Simulation summary

DFT (PBEsol) gives the (10-10) In$_6$PSb$_5$ surface in P-3m1, trigonal (slab thickness = 3.7 Å) a workfunction of 4.41 eV.
DFT (PBEsol) predicts that a neutral iron monovacancy (V$_\text{Fe}$) (next to 4 Fe and 4 Ni) in D03 Fe$_3$Ni (32-atom simulation cell) has an average outward displacement of the defect's nearest neighbors of -0.049 Å and a maximum atomic displacement in the host lattice of 0.062 Å.
DFT (PBE) predicts that In$_4$AlGaP$_3$As$_3$ in Cm, monoclinic has a calculated density of 4.656 g cm⁻³, a mean nearest-neighbour distance of 2.505 Å, a unit cell dimension a of 21.78 Å, a cell length b of 4.187 Å, a lattice constant c of 7.244 Å and a lattice parameter β (conventional cell) of 109.4 deg.
MACE-MPA-0 (machine-learned potential) predicts that a neutral nickel antisite on the iron site (Ni$_\text{Fe}$) in FePdNi$_2$ in P4/mmm, tetragonal (32-atom supercell, elemental reference states) has an E$_f$ of 0.33 eV.
HSE06@PBE predicts that the (001) HfZrO$_4$ surface in P2$_1$/c, monoclinic (slab thickness = 10.8 Å) has a theoretical E$_g$ of 5.31 eV.
GFN1-xTB (tight binding) gives Si$_3$CGe$_2$ in P3m1, trigonal (+2.25% biaxial strain in the (0001) plane, indexed on the ordered cell) a density of states N(E) averaged over approximately E$_F$ ± 0.4 eV of 0.121 states/eV per atom.
PBE+D3(BJ) predicts that stishovite (SiO2) in P42/mnm (remark: doubtful: it includes the strain energy of another functional's geometry) has a ΔH$_f$ of -2.73 eV/atom. When it is measured, the formation enthalpy is -874.4 kJ/mol (stishovite, 298 K).
PET-OMat-S (machine-learned potential) gives CoCu$_2$ in I4/mmm, tetragonal a volume per atom of 11.5 Å³/atom.
DFT (PBEsol) predicts that the (010) surface of In2Hf2O7 in C2/m (9.0 Å film) has a valence band maximum below the vacuum level of 7.10 eV.
DFT (r2SCAN) predicts that the (100) ZrSiS surface in P4/nmm, tetragonal (slab thickness = 16.0 Å) has a theoretical E$_g$ of 0.00 eV. As measured, bulk ZrSiS (tetragonal layered, P4/nmm) has a band gap of 0 eV (metallic, no gap).
r2SCAN+rVV10 gives a neutral nitrogen interstitial (N$_\text{i}$) in willemite-II Si$_3$N$_4$ in I-43d, cubic (28-atom simulation cell) a total spin moment per cell of 1 Bohr magnetons and a largest local magnetic moment (spin contribution) of 0.373 Bohr magnetons.
SevenNet-0 (machine-learned potential) gives CrVO$_4$ in I4$_1$md, tetragonal a wavenumber of the lowest-lying optical phonon at the Brillouin zone centre (negative if imaginary) of -122.2 cm^-1.
DFT (r2SCAN) gives GdH3O3 in P63/m a largest local magnetic moment (spin contribution) of 6.763 Bohr magnetons.
DFT (LDA) predicts that the (110) WAs surface in I4$_1$md, tetragonal (slab thickness = 7.1 Å) has a surface energy of 1.70 J/m².
DFT (LDA) predicts that MoGeSi in I4mm, tetragonal (remark: without LO-TO splitting) has a highest optical phonon frequency at Γ of 364 cm^-1.
PET-OMat-S (machine-learned potential) predicts that a neutral germanium monovacancy (V$_\text{Ge}$) (next to 4 Sn) in SnGe in P2$_1$/m, monoclinic (24-atom supercell, Sn-rich conditions) has an E$_f$ of 1.34 eV.
PBE+D3(BJ) predicts that a neutral molybdenum monovacancy (v$_\text{Mo}$) in VMoS$_2$Se$_2$ in P3m1, trigonal (24-atom supercell, elemental reference states) has an E$_f$ of 5.77 eV.
DFT (r2SCAN) predicts that the (11-20) InAlN$_2$ surface in P3m1, trigonal (slab thickness = 5.0 Å) (remark: doubtful: it includes the strain energy of another functional's geometry) has a surface energy of 1.71 J/m².
PET-MAD-S 1.6 (machine-learned potential) gives a neutral interstitial copper atom (Cu$_\text{i}$) in W$_2$Mo$_2$Se$_5$Te$_3$ in P3m1, trigonal (36-atom supercell, elemental reference states) (remark: doubtful: it includes the strain energy of another functional's geometry) an E$_f$ of 1.78 eV.
MACE-MPA-0 (machine-learned potential) gives Sr$_2$HfTiO$_6$ in I4/m, tetragonal a volume per atom of 13.1 Å³/atom.
DFT (PBE) predicts that the (010) Ni$_2$GeSi surface in Pmc2$_1$, orthorhombic (slab thickness = 17.2 Å) has a surface energy of 1.89 J/m².
PBE+D3(BJ) gives tin-site bismuth (Bi$_\text{Sn}$) (site 2 of 2) in HfTiSn$_2$S$_8$ in P1, triclinic (1 in every 4 substituted) a unit cell dimension a of 3.605 Å, a cell length b of 6.349 Å, a lattice constant c of 12.04 Å, an average bond length at the dopant site (6 nearest neighbors) of 2.681 Å and a relative change in volume per atom of 1.669 %.
PBE+D4 predicts that the (11-20) HgZnSeTe surface in R3m, rhombohedral (slab thickness = 6.6 Å) has a valence band maximum below the vacuum level of 5.18 eV.
DFT (PBEsol) gives the (100) LaCo$_2$Ge$_2$ surface in I4/mmm, tetragonal (slab thickness = 4.0 Å) a workfunction of 3.99 eV.
HSE06@PBE gives Al$_5$PAs$_4$ in R3m, rhombohedral a theoretical largest eigenvalue gap in the neighborhood of the Fermi level of 2.053 eV and a theoretical gap between the highest occupied and lowest unoccupied levels of 2.053 eV.
HSE06@PBE gives a neutral O interstitial in rutile GeO2 in P42/mnm (under -0.5% of biaxial strain in the (001) plane, 24-atom cell) a theoretical largest eigenvalue gap in the neighborhood of the Fermi level of 3.527 eV and a theoretical gap between the highest occupied and lowest unoccupied levels of 3.527 eV. As measured, undoped GeO2 (rutile, P42/mnm) has an optical gap of 5.35 eV (direct-allowed transition).
DFT (PBE) predicts that the (11-20) surface of GeSi3 in R3m (3.9 Å film, hydrogen-capped) has an electron affinity χ of 2.90 eV.
DFT (PBE) gives a neutral N vacancy (site 1 of 4) in GeSi2N4 in P21/m (28-atom cell, from the pure elements) (remark: doubtful: it includes the strain energy of another functional's geometry) an E$_f$ of 4.11 eV.
DFT (PBE) gives ruthenium-site manganese (Mn$_\text{Ru}$) in RuNiSi$_4$ in P4/mmm, tetragonal (1 in every 4 substituted) a unit cell dimension a of 3.874 Å, a lattice constant c of 5.625 Å, an average bond length at the dopant site (8 nearest neighbors) of 2.381 Å and a relative change in volume per atom of -1.246 %.
SevenNet-l3i5 (machine-learned potential) gives MgSiO$_3$ in C2/m, monoclinic a volume per atom of 10.3 Å³/atom. Experimentally, MgSiO3 (Pbca) has a volume of 10.43 Å³/atom (diffraction).
DFT (PBEsol) predicts that MnAs$_2$O$_6$ in P-31m, trigonal has a calculated density of 5.254 g cm⁻³, a mean nearest-neighbour distance of 1.899 Å, a unit cell dimension a of 4.857 Å, a lattice constant c of 4.653 Å and an average distance from As to its 6 nearest neighbors of 1.863 Å. Measurements on it find a = 4.796, c = 4.692 Å (neutron powder diffraction).
PET-OMAD-S (machine-learned potential) gives GeSi$_9$C$_2$ in P3m1, trigonal an incompressibility of 99 GPa.